{"formula": "Pb3ZnSeTe3", "sg": "P3m1", "xc": "DFT (LDA)", "E_onset (α = 10 μm⁻¹) [eV]": 1.458, "power reflection coefficient at 589 nm [%]": 37.81, "index of refraction n for 589 nm light": 3.861, "extinction coefficient at 589 nm": 1.098, "index of refraction n for 193 nm light": 0.962, "extinction coefficient at 193 nm": 1.923}
{"formula": "cinnabar-type HgSe", "sg": "P3_221", "xc": "rev-vdW-DF2", "E_onset (α = 10 μm⁻¹) [eV]": 1.747, "power reflection coefficient at 589 nm [%]": 49.13, "index of refraction n for 589 nm light": 4.896, "extinction coefficient at 589 nm": 1.932, "index of refraction n for 193 nm light": 1.187, "extinction coefficient at 193 nm": 1.517, "experiment": "HgSe (F-43m): refractive index 3.46 (at 589 nm)"}
{"formula": "La2AlInO6", "sg": "R-3", "case": "on the lattice of La2ScAlO6", "xc": "DFT-PBEsol", "E_onset (α = 10 μm⁻¹) [eV]": 4.900, "power reflection coefficient at 589 nm [%]": 15.12, "index of refraction n for 589 nm light": 2.272, "extinction coefficient at 589 nm": 0.000, "index of refraction n for 193 nm light": 2.479, "extinction coefficient at 193 nm": 0.948}
{"formula": "Ca3MgO12", "sg": "C2", "xc": "hybrid DFT (HSE06)", "E_onset (α = 10 μm⁻¹) [eV]": 5.533, "power reflection coefficient at 589 nm [%]": 7.089, "index of refraction n for 589 nm light": 1.726, "extinction coefficient at 589 nm": 0.000, "index of refraction n for 193 nm light": 1.864, "extinction coefficient at 193 nm": 0.085}
{"formula": "K2HfHF5", "sg": "Amm2", "case": "pressure: 8 GPa", "xc": "DFT-PBEsol", "E_onset (α = 10 μm⁻¹) [eV]": 5.502, "power reflection coefficient at 589 nm [%]": 6.668, "index of refraction n for 589 nm light": 1.696, "extinction coefficient at 589 nm": 0.000, "index of refraction n for 193 nm light": 1.485, "extinction coefficient at 193 nm": 0.424}
{"formula": "WO3", "sg": "P6322", "xc": "TASK", "E_onset (α = 10 μm⁻¹) [eV]": 2.644, "power reflection coefficient at 589 nm [%]": 25.60, "index of refraction n for 589 nm light": 3.049, "extinction coefficient at 589 nm": 0.008, "index of refraction n for 193 nm light": 1.114, "extinction coefficient at 193 nm": 1.459, "experiment": "WO3 (P21/c): refractive index 2.5 (single crystal, 298 K, mean of principal indices, modified Chaulnes method)"}
{"formula": "PbFCl-type LaSF", "xc": "DFT (r2SCAN)", "E_onset (α = 10 μm⁻¹) [eV]": 3.795, "power reflection coefficient at 589 nm [%]": 18.10, "index of refraction n for 589 nm light": 2.481, "extinction coefficient at 589 nm": 0.004, "index of refraction n for 193 nm light": 2.812, "extinction coefficient at 193 nm": 1.369, "experiment": "refractive index 2.06 (tetragonal, PbFCl type, least principal value, immersion)"}
{"formula": "Mg2GeO4", "sg": "C2/m", "case": "at the lattice parameters of Mg2SnO4", "xc": "TPSS", "remark": "doubtful: a control may not isolate what it is meant to, or may not be quite as described", "E_onset (α = 10 μm⁻¹) [eV]": 4.186, "power reflection coefficient at 589 nm [%]": 9.898, "index of refraction n for 589 nm light": 1.918, "index of refraction n for 193 nm light": 2.184, "extinction coefficient at 193 nm": 0.471, "experiment": "unstrained Mg2GeO4 (Fd-3m): refractive index 1.769 (powder, at 589 nm, grain immersion in white light)"}
{"formula": "Cd3ZnS3Se", "sg": "Amm2", "xc": "DFT (r2SCAN)", "E_onset (α = 10 μm⁻¹) [eV]": 3.169, "power reflection coefficient at 589 nm [%]": 19.21, "index of refraction n for 589 nm light": 2.546, "extinction coefficient at 589 nm": 0.175, "index of refraction n for 193 nm light": 2.214, "extinction coefficient at 193 nm": 1.885}
{"formula": "CdHg2Zn3Se6", "sg": "Pmm2", "xc": "SCAN+rVV10", "E_onset (α = 10 μm⁻¹) [eV]": 2.069, "power reflection coefficient at 589 nm [%]": 29.85, "index of refraction n for 589 nm light": 3.315, "extinction coefficient at 589 nm": 0.533, "index of refraction n for 193 nm light": 1.805, "extinction coefficient at 193 nm": 1.658}
{"formula": "Na2Se5", "sg": "C2/m", "case": "sheared by +2.25% between the [001] and [010] axes", "xc": "DFT (r2SCAN)", "E_onset (α = 10 μm⁻¹) [eV]": 1.526, "power reflection coefficient at 589 nm [%]": 44.22, "index of refraction n for 589 nm light": 4.211, "extinction coefficient at 589 nm": 1.745, "index of refraction n for 193 nm light": 1.641, "extinction coefficient at 193 nm": 1.130}
{"formula": "LaLu2TaO7", "sg": "Cmcm", "xc": "DFT-PBEsol", "E_onset (α = 10 μm⁻¹) [eV]": 4.208, "power reflection coefficient at 589 nm [%]": 15.90, "index of refraction n for 589 nm light": 2.326, "extinction coefficient at 589 nm": 0.000, "index of refraction n for 193 nm light": 2.240}
{"formula": "Pb6S2SeTe3", "sg": "C2/m", "case": "+0.75% biaxial strain in the (001) plane", "xc": "DFT (r2SCAN)", "E_onset (α = 10 μm⁻¹) [eV]": 1.635, "power reflection coefficient at 589 nm [%]": 56.55, "index of refraction n for 589 nm light": 6.405, "extinction coefficient at 589 nm": 2.031, "index of refraction n for 193 nm light": 0.880, "extinction coefficient at 193 nm": 1.350}
{"formula": "SeO2", "sg": "P4_2/mbc", "xc": "rev-vdW-DF2", "E_onset (α = 10 μm⁻¹) [eV]": 3.761, "power reflection coefficient at 589 nm [%]": 16.21, "index of refraction n for 589 nm light": 2.348, "extinction coefficient at 589 nm": 0.000, "index of refraction n for 193 nm light": 1.503, "extinction coefficient at 193 nm": 1.393, "experiment": "refractive index 1.76 (at 589 nm)"}
{"formula": "Cu2SiSe3", "sg": "Cc", "xc": "DFT-PBEsol", "E_onset (α = 10 μm⁻¹) [eV]": 1.251, "power reflection coefficient at 589 nm [%]": 34.46, "index of refraction n for 589 nm light": 3.533, "extinction coefficient at 589 nm": 1.006, "index of refraction n for 193 nm light": 2.114, "extinction coefficient at 193 nm": 2.122}
{"formula": "CuAlS2", "sg": "Pmn2_1", "xc": "hybrid DFT (HSE06)", "E_onset (α = 10 μm⁻¹) [eV]": 3.318, "power reflection coefficient at 589 nm [%]": 20.83, "index of refraction n for 589 nm light": 2.677, "extinction coefficient at 589 nm": 0.072, "index of refraction n for 193 nm light": 2.580, "experiment": "CuAlS2 (chalcopyrite, I-42d): refractive index 2.4"}
{"formula": "SrSbO3", "sg": "C2/m", "xc": "mBJ", "E_onset (α = 10 μm⁻¹) [eV]": 2.408, "power reflection coefficient at 589 nm [%]": 20.54, "index of refraction n for 589 nm light": 2.658, "extinction coefficient at 589 nm": 0.004, "index of refraction n for 193 nm light": 1.987, "extinction coefficient at 193 nm": 0.484}
{"formula": "4H-SnS2", "sg": "P63mc", "case": "-1% uniaxial strain along [11-20]", "xc": "DFT (LDA)", "E_onset (α = 10 μm⁻¹) [eV]": 2.462, "power reflection coefficient at 589 nm [%]": 30.02, "index of refraction n for 589 nm light": 3.396, "extinction coefficient at 589 nm": 0.294, "index of refraction n for 193 nm light": 2.345, "extinction coefficient at 193 nm": 2.576, "experiment": "unstrained SnS2 (P-3m1): refractive index 2.16 (along c)"}
{"formula": "SeOCl2", "sg": "P2_1/m", "xc": "HSE06+D3(BJ)", "E_onset (α = 10 μm⁻¹) [eV]": 4.531, "power reflection coefficient at 589 nm [%]": 11.10, "index of refraction n for 589 nm light": 2.000, "extinction coefficient at 589 nm": 0.000, "index of refraction n for 193 nm light": 1.492, "extinction coefficient at 193 nm": 1.094}
{"formula": "LuSbO4", "sg": "I41/amd", "xc": "DFT-PBEsol", "E_onset (α = 10 μm⁻¹) [eV]": 3.208, "power reflection coefficient at 589 nm [%]": 17.00, "index of refraction n for 589 nm light": 2.402, "extinction coefficient at 589 nm": 0.058, "index of refraction n for 193 nm light": 2.104, "extinction coefficient at 193 nm": 0.743}
{"formula": "SnPbMg2Se2Te2", "sg": "P3m1", "xc": "DFT-PBEsol", "E_onset (α = 10 μm⁻¹) [eV]": 1.968, "power reflection coefficient at 589 nm [%]": 38.65, "index of refraction n for 589 nm light": 4.156, "extinction coefficient at 589 nm": 0.716, "index of refraction n for 193 nm light": 1.376, "extinction coefficient at 193 nm": 1.992}
{"formula": "scrutinyite-type SnO2", "xc": "hybrid DFT (HSE06)", "E_onset (α = 10 μm⁻¹) [eV]": 4.944, "power reflection coefficient at 589 nm [%]": 10.39, "index of refraction n for 589 nm light": 1.951, "extinction coefficient at 589 nm": 0.000, "index of refraction n for 193 nm light": 2.169, "extinction coefficient at 193 nm": 0.361, "experiment": "SnO2 (P42/mnm): refractive index 2.1"}
{"formula": "CaNiF6", "sg": "R-3", "case": "+1.2% isotropic strain within the (11-20) plane", "xc": "DFT-PBEsol", "E_onset (α = 10 μm⁻¹) [eV]": 2.587, "power reflection coefficient at 589 nm [%]": 10.53, "index of refraction n for 589 nm light": 1.950, "extinction coefficient at 589 nm": 0.125, "index of refraction n for 193 nm light": 0.699, "extinction coefficient at 193 nm": 0.015}
{"formula": "Li2HgSiSe4", "sg": "Pmn2_1", "xc": "hybrid DFT (HSE06)", "E_onset (α = 10 μm⁻¹) [eV]": 3.076, "power reflection coefficient at 589 nm [%]": 19.66, "index of refraction n for 589 nm light": 2.593, "extinction coefficient at 589 nm": 0.000, "index of refraction n for 193 nm light": 2.309, "extinction coefficient at 193 nm": 1.427}